Task: estimate the HSE result for the (100) surface of HfB (space group Cmcm) (10.5 Å film) (remark: doubtful: it includes the strain energy of another functional's geometry).
Answer: E_surf 3.07 J/m²

Task: estimate the r2SCAN-L result for Ag3Sb (space group P63/mmc, no. 194).
Answer: volume 19.8 Å³/atom
When Ag3Sb (Pmm2) is measured, the volume is 18.93 Å³/atom (diffraction).

Task: estimate the PBEsol+D3(BJ) result for the (0 0 1) surface plane of SrSnF6 (space group Fm-3m, no. 225) (13.1 Å thick film).
Answer: computed energy gap 4.70 eV

Q: What does r²SCAN give for the (1 1 0) surface plane of In2SbBi (space group I-42d, no. 122) (4.7 Å thick film)?
A: The ionization energy is 4.77 eV.

Task: estimate the OFR2 result for YNi4Cu8 (space group C2/m, no. 12).
Answer: N(E) within ~0.4 eV of E_F 0.624 states/eV per atom

Task: estimate the LDA result for a tellurium dopant on a selenium site in Ag2HgSnS2Se2 (space group C2, no. 5) (1-in-8 replacement).
Answer: computed E_LUMO − E_HOMO 0.000 eV

Q: What does GGA-PBEsol give for a neutral V vacancy (next to 4 Cr and 4 Ru) in V4Cr3Ru (space group Pmmm) (32-atom cell, from the pure elements)?
A: The ΔE_f is 3.62 eV.

Task: estimate the r²SCAN result for the (10-11) surface plane of Ta7Ni6 (space group R-3m, no. 166) (8.3 Å thick film).
Answer: N(E) within ~0.2 eV of E_F 1.019 states/eV per atom

Q: What does HSE give for the (11-20) surface of IrCu3 (space group R-3m) (6.5 Å film)?
A: The work function φ is 4.44 eV.

Task: estimate the GGA-PBEsol result for a (010) film of LaRu2B2 (about 9 Å thick, with Nd for the outermost La).
Answer: net magnetization 0.34 μB/atom

Task: estimate the r²SCAN result for the (11-20) surface of CaAg2Se2 (space group P-3m1) (8.6 Å film).
Answer: ionization energy 4.87 eV

Task: estimate the r²SCAN result for Al substituting for Cu in KCuF3 (space group Pm-3m) (1 in 7).
Answer: N(E) within ~0.4 eV of E_F 0.285 states/eV per atom